We ran PBEsol on tetragonal CoMgC₄N₄Se₄ [I4̄] and found that its average volume per atom is 21.0 Å³/atom.
We ran r2SCAN on Al2O3 [C2/m] and found that its average volume per atom is 9.0 Å³/atom. Measurements on Al2O3 (R-3c) find a volume of 8.50 Å³/atom (diffraction).